Crystal	Symmetry	Case	expt.	Method	Remark	Result
PbZrSe2Te	-	nanosheet	-	DFT (r2SCAN)	doubtful: so small a gap may close between the k-points	calculated electronic band gap 0.03 eV
CoPtNi2	Cmmm	-	-	EAM (force field)	-	V/N 11.6 Å³/atom
InAlPSb	P3m1	-	-	DFT (PBEsol)	-	V/N 27.2 Å³/atom
NaSr2SiI	P4mm	+6.75% shear strain between [100] and [001]	-	hybrid DFT (HSE06)	-	calculated electronic band gap 0.28 eV
PdPtGaAl	P4mm	-	-	SevenNet-l3i5 (machine-learned potential)	doubtful: it relaxed to a cell whose proportions differ from the given one's by over 8%	incompressibility 139 GPa
AlB2N3	C2/m	at 1 GPa	-	r2SCAN+rVV10	-	V/N 10.0 Å³/atom
HoB2	P6/mmm	+1% (0001) biaxial strain	HoB2 (P6/mmm): net moment 3 μB/atom (in a field of 5 T, at 2 K, by magnetisation, on a single crystal)	PBE+U	-	magnetic moment 1.35 μB per atom
PtAu	P-6m2	+0.75% (0001) biaxial strain	-	DFT (PBEsol)	-	V/N 16.1 Å³/atom
Sr3Mn2P2As2	C2/c	-	-	DFT (PBE)	-	V/N 25.3 Å³/atom
HfSnO4	Pnc2	-	-	DFT (PBEsol)	-	formation enthalpy -2.67 eV/atom
HfSi5N8	Pm	-	-	GFN1-xTB (tight binding)	doubtful	CBM effective mass 6.49 m₀
ZrSnSe4	-	nanosheet, uniaxially strained in-plane by +0.5%, normal to a shortest lattice vector	-	DFT (PBE)	-	near-Fermi-level density of states (DOS, window half-width ≈ 0.2 eV) 0.196 states/eV per atom
FePtNi2	R-3m	-	-	EAM (force field)	without LO-TO splitting	highest Γ-point phonon frequency 291 cm^-1
GaB5P6	Cm	-	-	GFN1-xTB (tight binding)	-	V/N 13.6 Å³/atom
Si2CN4	Aea2	+2.4% (001) biaxial strain	-	SCAN	-	calculated minimum direct band gap 4.912 eV
Hf4S7Se	P3m1	-0.75% (0001) biaxial strain	-	PBE+D3(BJ)	-	unit cell dimension a 7.184 Å; lattice parameter c 5.843 Å; ρ_calc 6.469 g/cc; average distance from each atom to its closest neighbor 2.542 Å; shortest S–neighbor distance in the first coordination shell 2.529 Å; maximum first-shell S–neighbour separation r_max 2.543 Å
CoZnO2	P3m1	P3m1 ordering, 17% unlike pairs	-	DFT (PBE)	-	formation enthalpy -1.06 eV/atom
Zn4HfSiO8	I-4	-	-	MACE-MPA-0 (machine-learned potential)	-	elastic constant C44 36.33 GPa; isotropic Poisson ratio (VRH) 0.377; polycrystalline longitudinal sound velocity 5.046 km s⁻¹; polycrystalline shear wave velocity 2.246 km s⁻¹; Debye temperature Θ_D from the average sound velocity 321.6 K
YIn2Al2N5	Cm	-2% [010] uniaxial strain	-	DFT (PBE)	-	V/N 13.9 Å³/atom
InAl2AsSb2	P3m1	-	-	PET-OMAD-S (machine-learned potential)	-	isotropic shear modulus μ (Hill approximation) 25.13 GPa; VRH Young's modulus 64.59 GPa; elastic constant C11 84.46 GPa; elastic constant C12 32.56 GPa; elastic constant C13 28.85 GPa; elastic constant C33 102.0 GPa
InAlSb2	Cm	+2% strain along the [010] axis, no transverse cell relaxation	-	DFT (PBEsol)	-	near-Fermi-level density of states (DOS, window half-width ≈ 0.4 eV) 0.537 states/eV per atom; strain energy 2.698 meV atom⁻¹; uniaxial tensile stress (negative in compression) 1.608 GPa
Ag3Sb	Pm-3m	at 5 gigapascals	-	revTPSS	-	near-Fermi-level density of states (DOS, window half-width ≈ 0.2 eV) 0.276 states/eV per atom
MoAsF	P-6m2	-	-	MS2	-	near-Fermi-level density of states (DOS, window half-width ≈ 0.2 eV) 0.606 states/eV per atom; highest spin moment of any atom 0.000 μ_B
Ba2MnVO6	Pmm2	+3% biaxial strain in (001), no Poisson relaxation	-	DFT (PBEsol)	-	magnetic moment 0.39 μB per atom